Compound, Space group, Case, experiment, Functional, Remark, Highest optical phonon frequency at Γ [cm^-1]
Ba1 Bi2 Ca1 Zn1, "Cmc21, No. 36", +1% biaxial strain parallel to (001), -, r²SCAN, without LO-TO splitting, 214
Pb1 S1 Se1 Sn1, "R3m, No. 160", -, -, rev-vdW-DF2, without LO-TO splitting, 218
B5 In1 P6, "R3, No. 146", -, -, PET-OMat-S (machine-learned potential), without LO-TO splitting, 752
ordered Cd2PbSe2.5Te0.5, "P3m1, No. 156", under 0.5 GPa, -, PBEsol, without LO-TO splitting, 191
Cd5S2Se2Te, R3m, -, -, r²SCAN, without LO-TO splitting, 285
SnI2 (tin(II) iodide), "P3m1, No. 156", [0001]–[1-100] shear strain: +1.12%, -, rVV10, without LO-TO splitting, 143
C1 Cd1 Zr2, "P63/mmc, No. 194", -, -, PBEsol, without LO-TO splitting, 581
Sn1 Sr2 Te3, "Immm, No. 71", -, -, PET-OMAD-S (machine-learned potential), without LO-TO splitting, 142
B2NP, I-42d, at 1.5 GPa, -, PBEsol, without LO-TO splitting, 930
Ca1 Hf1 Na2 Te4, "P2/m, No. 10", under 6 GPa, -, HSE06, without LO-TO splitting, 245
rock salt cadmium oxide, -, +2.4% biaxial strain parallel to (001), "unstrained CdO (rocksalt, Fm-3m): highest zone-centre phonon 262 cm⁻¹ (infrared measurements)", PET-OMat-S (machine-learned potential), without LO-TO splitting, 298
ordered Cs0.5K0.5H, "R3m, No. 160", same cell size and shape as CsRbH2, -, PBEsol+D4, without LO-TO splitting, 722
Cu3 Ru5, "P-6m2, No. 187", -, -, PBEsol, without LO-TO splitting, 273
YGeBi, Cmcm, -, -, r²SCAN, without LO-TO splitting, 181
Na1 P1 Sr1, "F-43m, No. 216", -, -, optB88-vdW, without LO-TO splitting, 219
Ga2O3 (gallium oxide), "Pbcn, No. 60", +0.5% biaxial strain parallel to (010), "Ga2O3 (C2/m): highest zone-centre phonon 767 cm⁻¹ (at room temperature, by Raman scattering, on a single crystal)", PBEsol, without LO-TO splitting, 699
Ba1 Ca1 Mg1 Te3, "Cmcm, No. 63", -3% biaxial strain parallel to (100), -, r²SCAN, without LO-TO splitting, 281
B5P2As2Sb, Imm2, -, -, PET-OMAD-S (machine-learned potential), without LO-TO splitting, 757
FeAl (iron monoaluminide), "Imma, No. 74", -, -, PET-OMat-S (machine-learned potential), without LO-TO splitting, 371
B2 Co2 Hf1, "I4/mmm, No. 139", -, -, PBEsol, without LO-TO splitting, 587
Co2 Ge3 Ni1, "C2/m, No. 12", -, -, PBEsol, without LO-TO splitting, 299
Ga1 Se2 Y1, "R-3m, No. 166", -, -, PBEsol, without LO-TO splitting, 206
Mg3Zn3S2Se4, Cm, -, -, PBEsol, without LO-TO splitting, 345
Bi4 Ge1 Te7, "P-3m1, No. 164", -, -, optB88-vdW, without LO-TO splitting, 140
Tl2NaInF6, I4/m, -, -, revPBE0, without LO-TO splitting, 481
ordered CdS0.2Te0.8, "R3m, No. 160", uniaxially strained by +1.6% along [1-100], -, Stillinger-Weber (force field), without LO-TO splitting, 329
Ti2PtS4Se2, P3m1, on the lattice of Hf2PtS4Se2, -, r2SCAN+D3(BJ), without LO-TO splitting, 330
PdIn2F6, Fm-3m, -, -, SevenNet-l3i5 (machine-learned potential), without LO-TO splitting, 506
Ga2Te3 (gallium(III) telluride), "I41md, No. 109", -, -, PBEsol, without LO-TO splitting, 252
Ag1 Co2 Sc1, "P4/mmm, No. 123", -, -, MACE-MPA-0 (machine-learned potential), without LO-TO splitting, 243
LuH2Br, R-3m, -, -, optPBE-vdW, without LO-TO splitting, 1264
Na2 Sb1 Sc1 Te4, "P2/m, No. 10", -, -, r²SCAN, without LO-TO splitting, 219